Simulation summary

Formula, Space group, Case, Method, Result, measured
ZrTiS4, I-4m2, -, PBEsol, unit-cell parameter a 4.932 Å; c lattice constant 10.40 Å; ρ 3.510 g/cm³; average nearest-neighbor distance 2.425 Å; min. Zr–1NN distance 2.476 Å; d_max from Zr to its first coordination shell 2.522 Å, -
WSe2, -, atomically thin sheet, r²SCAN, unit-cell parameter a 3.317 Å; average nearest-neighbor distance 2.536 Å; out-of-plane distance between the outermost atoms 3.325 Å, -
Ni2InBi, P4mm, -, PBEsol, unit-cell parameter a 3.594 Å; c lattice constant 5.364 Å; ρ 10.57 g/cm³; average nearest-neighbor distance 2.544 Å; min. Bi–1NN distance 2.578 Å; d_max from Bi to its first coordination shell 2.786 Å, -
Ca3NP, Pm-3m, -, PBE, unit-cell parameter a 4.726 Å; ρ 2.599 g/cm³; average nearest-neighbor distance 2.559 Å, a = 4.73 Å (diffraction)
Bi3Sb5, Cm, -, PBE, unit-cell parameter a 9.478 Å; lattice constant b 8.881 Å; c lattice constant 6.474 Å; ρ 7.556 g/cm³; average nearest-neighbor distance 2.972 Å; β (conventional cell) 94.67 degrees, -
Si3C2Ge, Imm2, -, PBEsol, unit-cell parameter a 3.124 Å; lattice constant b 10.25 Å; c lattice constant 4.842 Å; ρ 3.876 g/cm³; average nearest-neighbor distance 1.983 Å; min. Ge–1NN distance 2.349 Å, -
Si5C, I-4m2, -, r²SCAN, unit-cell parameter a 3.580 Å; c lattice constant 15.43 Å; ρ 2.559 g/cm³; average nearest-neighbor distance 2.168 Å; min. C–1NN distance 2.050 Å; d_max from C to its first coordination shell 2.050 Å, -
Co2ZrO5, Cmcm, -, PBE+U, unit-cell parameter a 3.697 Å; lattice constant b 10.17 Å; c lattice constant 10.52 Å, -
sigma-Ta2Al, P42/mnm, -1% uniaxial strain along [110], PBEsol, unit-cell parameter a 9.817 Å; c lattice constant 5.179 Å; ρ 12.94 g/cm³; average nearest-neighbor distance 2.637 Å; min. Ta–1NN distance 2.570 Å; d_max from Ta to its first coordination shell 3.293 Å, "unstrained Ta2Al (Nb2Al type, P42/mnm): a = 9.828, c = 5.232 Å; unstrained Ta2Al (P42/mnm): density 12.774 g/cm³ (X-ray)"
γ-TaNO, -, "(001) biaxial strain, ε = +1%", PBEsol, unit-cell parameter a 13.15 Å; lattice constant b 3.889 Å; c lattice constant 6.656 Å; ρ 8.648 g/cm³; average nearest-neighbor distance 1.947 Å; min. Ta–1NN distance 1.905 Å, "TaNO (C2/m): a = 12.931, b = 3.874, c = 6.698 Å (powder X-ray diffraction, on the paper's own axes)"
PdPtGeSi, Pm, -, PBEsol, unit-cell parameter a 5.689 Å; lattice constant b 3.564 Å; c lattice constant 6.073 Å; ρ 10.85 g/cm³; average nearest-neighbor distance 2.460 Å; β (conventional cell) 90.00 degrees, -
Y2FeGa10, I4/mmm, -, PBE, unit-cell parameter a 4.218 Å; c lattice constant 27.88 Å, -
SrPbTi2O6, P4/mmm, "(001) biaxial strain, ε = +0.75%", PBEsol, unit-cell parameter a 3.933 Å; c lattice constant 7.776 Å; ρ 6.716 g/cm³; average nearest-neighbor distance 2.114 Å; min. Pb–1NN distance 2.781 Å; d_max from Pb to its first coordination shell 2.793 Å, -
Nb4C3Si, P63/mmc, -, PBEsol, unit-cell parameter a 3.151 Å; c lattice constant 22.88 Å; ρ 7.355 g/cm³; average nearest-neighbor distance 2.251 Å; min. C–1NN distance 2.162 Å; d_max from C to its first coordination shell 2.243 Å, -
ordered In0.6Al0.4As0.4Sb0.6, R3m, -, PBE, unit-cell parameter a 4.444 Å; c lattice constant 54.54 Å; ρ 4.880 g/cm³; average nearest-neighbor distance 2.666 Å; min. Al–1NN distance 2.481 Å; d_max from Al to its first coordination shell 2.710 Å, -
Zn4SbB3O10, Cm, +2% uniaxial strain along [100], PBE, unit-cell parameter a 8.161 Å; lattice constant b 16.32 Å; c lattice constant 3.388 Å; ρ 4.404 g/cm³; average nearest-neighbor distance 1.589 Å; min. B–1NN distance 1.377 Å, -